Q: What does DFT-r2SCAN give for LaPO₄ in #180?
A: The strongest Raman line is 978 cm-1, the strongest Raman line percent of area is 23, the strongest Raman line efficiency is 41 ×10⁻⁹ per cm per sr, the total Raman efficiency is 180 ×10⁻⁹ per cm per sr and the mean electronic permittivity is 2.79.

Q: What does DFT-r2SCAN give for chalcopyrite CuBS₂?
A: The strongest Raman line is 351 cm-1, the strongest Raman line percent of area is 30, the strongest Raman line efficiency is 610 ×10⁻⁹ per cm per sr, the total Raman efficiency is 2000 ×10⁻⁹ per cm per sr and the mean electronic permittivity is 7.79.

Task: estimate the DFT-r2SCAN result for Ag₂BiAlS₄ in #31.
Answer: strongest Raman line 226 cm-1, strongest Raman line percent of area 23, strongest Raman line efficiency 2000 ×10⁻⁹ per cm per sr, total Raman efficiency 8800 ×10⁻⁹ per cm per sr and mean electronic permittivity 6.92

Q: What does DFT-r2SCAN give for Mg2GaSbO6 in R3?
A: The strongest Raman line is 718 cm-1, the strongest Raman line percent of area is 48, the strongest Raman line efficiency is 130 ×10⁻⁹ per cm per sr, the total Raman efficiency is 260 ×10⁻⁹ per cm per sr and the mean electronic permittivity is 3.67.

Q: What does DFT-r2SCAN give for AlF₃ in #127?
A: The strongest Raman line is 396 cm-1, the strongest Raman line percent of area is 66, the strongest Raman line efficiency is 2.0 ×10⁻⁹ per cm per sr, the total Raman efficiency is 3.0 ×10⁻⁹ per cm per sr and the mean electronic permittivity is 1.83.

Task: estimate the r2SCAN+rVV10 and r2SCAN result for matlockite-type BiOCl.
Answer: strongest Raman line 149 cm-1, strongest Raman line percent of area 52, strongest Raman line efficiency 790 ×10⁻⁹ per cm per sr, total Raman efficiency 1500 ×10⁻⁹ per cm per sr and mean electronic permittivity 5.57

Task: estimate the DFT-r2SCAN result for CsTaB2O6 in Pmn21.
Answer: strongest Raman line 168 cm-1, strongest Raman line percent of area 55, strongest Raman line efficiency 650 ×10⁻⁹ per cm per sr, total Raman efficiency 1200 ×10⁻⁹ per cm per sr and mean electronic permittivity 3.21

Task: estimate the r2SCAN+rVV10 and r2SCAN result for ZnC2O4·2H2O in C2/c.
Answer: strongest Raman line 3446 cm-1, strongest Raman line percent of area 32, strongest Raman line efficiency 110 ×10⁻⁹ per cm per sr, total Raman efficiency 340 ×10⁻⁹ per cm per sr and mean electronic permittivity 2.59

Task: estimate the r2SCAN+rVV10 and r2SCAN result for MgCd₄S₅ in #82.
Answer: strongest Raman line 83 cm-1, strongest Raman line percent of area 33, strongest Raman line efficiency 87 ×10⁻⁹ per cm per sr, total Raman efficiency 260 ×10⁻⁹ per cm per sr and mean electronic permittivity 5.04

Q: What does r2SCAN+rVV10 and r2SCAN give for ZnIn₂Te₃Se in #1?
A: The strongest Raman line is 109 cm-1, the strongest Raman line percent of area is 44, the strongest Raman line efficiency is 11000 ×10⁻⁹ per cm per sr, the total Raman efficiency is 25000 ×10⁻⁹ per cm per sr and the mean electronic permittivity is 8.35.

Q: What does DFT-r2SCAN give for Zn₃Sn₂O₇ in #36?
A: The strongest Raman line is 611 cm-1, the strongest Raman line percent of area is 18, the strongest Raman line efficiency is 52 ×10⁻⁹ per cm per sr, the total Raman efficiency is 290 ×10⁻⁹ per cm per sr and the mean electronic permittivity is 4.42.

Task: estimate the DFT-r2SCAN result for double perovskite Ba₂InNbO₆.
Answer: strongest Raman line 108 cm-1, strongest Raman line percent of area 48, strongest Raman line efficiency 84 ×10⁻⁹ per cm per sr, total Raman efficiency 180 ×10⁻⁹ per cm per sr and mean electronic permittivity 4.53

Q: What does r2SCAN+rVV10 and r2SCAN give for Sr₉As₄S₁₅ in #160?
A: The strongest Raman line is 369 cm-1, the strongest Raman line percent of area is 15, the strongest Raman line efficiency is 680 ×10⁻⁹ per cm per sr, the total Raman efficiency is 4600 ×10⁻⁹ per cm per sr and the mean electronic permittivity is 5.09.

Task: estimate the DFT-r2SCAN result for BaSnTeO₆ in #149.
Answer: strongest Raman line 682 cm-1, strongest Raman line percent of area 58, strongest Raman line efficiency 180 ×10⁻⁹ per cm per sr, total Raman efficiency 310 ×10⁻⁹ per cm per sr and mean electronic permittivity 3.23

Task: estimate the r2SCAN+rVV10 and r2SCAN result for K₃WO(SH)S₃ in #31.
Answer: strongest Raman line 474 cm-1, strongest Raman line percent of area 16, strongest Raman line efficiency 200 ×10⁻⁹ per cm per sr, total Raman efficiency 1200 ×10⁻⁹ per cm per sr and mean electronic permittivity 3.37

Task: estimate the DFT-r2SCAN result for Be₄TeO₇ in #216.
Answer: strongest Raman line 814 cm-1, strongest Raman line percent of area 72, strongest Raman line efficiency 250 ×10⁻⁹ per cm per sr, total Raman efficiency 350 ×10⁻⁹ per cm per sr and mean electronic permittivity 3.13

Q: What does DFT-r2SCAN give for beta-LiGaO₂?
A: The strongest Raman line is 508 cm-1, the strongest Raman line percent of area is 42, the strongest Raman line efficiency is 78 ×10⁻⁹ per cm per sr, the total Raman efficiency is 190 ×10⁻⁹ per cm per sr and the mean electronic permittivity is 3.11.
Experiment gives it an electronic permittivity of 3.017 (along c, ellipsometry).

Task: estimate the r2SCAN+rVV10 and r2SCAN result for TiOF₂ in #20.
Answer: strongest Raman line 418 cm-1, strongest Raman line percent of area 43, strongest Raman line efficiency 310 ×10⁻⁹ per cm per sr, total Raman efficiency 700 ×10⁻⁹ per cm per sr and mean electronic permittivity 3.69

Task: estimate the DFT-r2SCAN result for CaAlSiN₃ in #4.
Answer: strongest Raman line 318 cm-1, strongest Raman line percent of area 17, strongest Raman line efficiency 16 ×10⁻⁹ per cm per sr, total Raman efficiency 97 ×10⁻⁹ per cm per sr and mean electronic permittivity 4.40

Task: estimate the r2SCAN+rVV10 and r2SCAN result for GaAlTeS in #156.
Answer: strongest Raman line 152 cm-1, strongest Raman line percent of area 70, strongest Raman line efficiency 3400 ×10⁻⁹ per cm per sr, total Raman efficiency 4900 ×10⁻⁹ per cm per sr and mean electronic permittivity 6.82

Q: What does DFT-r2SCAN give for BiMg₂InO₆ in #146?
A: The strongest Raman line is 624 cm-1, the strongest Raman line percent of area is 51, the strongest Raman line efficiency is 1100 ×10⁻⁹ per cm per sr, the total Raman efficiency is 2100 ×10⁻⁹ per cm per sr and the mean electronic permittivity is 4.54.

Q: What does DFT-r2SCAN give for half-Heusler TiIrAs in F-43m?
A: The strongest Raman line is 257 cm-1, the strongest Raman line percent of area is 65, the strongest Raman line efficiency is 5200 ×10⁻⁹ per cm per sr, the total Raman efficiency is 7900 ×10⁻⁹ per cm per sr and the mean electronic permittivity is 16.93.

Q: What does r2SCAN+rVV10 and r2SCAN give for Sn₄Se₃S in #6?
A: The strongest Raman line is 153 cm-1, the strongest Raman line percent of area is 30, the strongest Raman line efficiency is 43000 ×10⁻⁹ per cm per sr, the total Raman efficiency is 140000 ×10⁻⁹ per cm per sr and the mean electronic permittivity is 14.45.

Task: estimate the r2SCAN+rVV10 and r2SCAN result for WMoSe3S in P-6m2.
Answer: strongest Raman line 246 cm-1, strongest Raman line percent of area 29, strongest Raman line efficiency 1500 ×10⁻⁹ per cm per sr, total Raman efficiency 5000 ×10⁻⁹ per cm per sr and mean electronic permittivity 12.07

Q: What does DFT-r2SCAN give for YSnF₇ in #14?
A: The strongest Raman line is 634 cm-1, the strongest Raman line percent of area is 41, the strongest Raman line efficiency is 32 ×10⁻⁹ per cm per sr, the total Raman efficiency is 78 ×10⁻⁹ per cm per sr and the mean electronic permittivity is 2.19.

Task: estimate the DFT-r2SCAN result for full-Heusler Co₂MnSn.
Answer: strongest Raman line 221 cm-1

Task: estimate the DFT-r2SCAN result for NH₄LiBeF₄ in #33.
Answer: strongest Raman line 3227 cm-1, strongest Raman line percent of area 22, strongest Raman line efficiency 22 ×10⁻⁹ per cm per sr, total Raman efficiency 100 ×10⁻⁹ per cm per sr and mean electronic permittivity 1.86

Task: estimate the r2SCAN+rVV10 and r2SCAN result for AgAlP₂Se₆ in #5.
Answer: strongest Raman line 210 cm-1, strongest Raman line percent of area 59, strongest Raman line efficiency 15000 ×10⁻⁹ per cm per sr, total Raman efficiency 25000 ×10⁻⁹ per cm per sr and mean electronic permittivity 7.71

Task: estimate the r2SCAN+rVV10 and r2SCAN result for ZnTe in P6422.
Answer: strongest Raman line 57 cm-1, strongest Raman line percent of area 33, strongest Raman line efficiency 1700 ×10⁻⁹ per cm per sr, total Raman efficiency 5000 ×10⁻⁹ per cm per sr and mean electronic permittivity 10.86
Measurements on ZnTe (zincblende, F-43m) find an electronic permittivity of 7.3.

Q: What does DFT-r2SCAN give for Y₂HfO₅ in #63?
A: The strongest Raman line is 569 cm-1, the strongest Raman line percent of area is 21, the strongest Raman line efficiency is 63 ×10⁻⁹ per cm per sr, the total Raman efficiency is 290 ×10⁻⁹ per cm per sr and the mean electronic permittivity is 3.57.

Q: What does r2SCAN+rVV10 and r2SCAN give for GeP2 in Pbam?
A: The strongest Raman line is 271 cm-1, the strongest Raman line percent of area is 28, the strongest Raman line efficiency is 13000 ×10⁻⁹ per cm per sr, the total Raman efficiency is 47000 ×10⁻⁹ per cm per sr and the mean electronic permittivity is 10.13.

Task: estimate the DFT-r2SCAN result for Rb₃Ta(O₂)₄ in #121.
Answer: strongest Raman line 901 cm-1, strongest Raman line percent of area 28, strongest Raman line efficiency 70 ×10⁻⁹ per cm per sr, total Raman efficiency 240 ×10⁻⁹ per cm per sr and mean electronic permittivity 2.61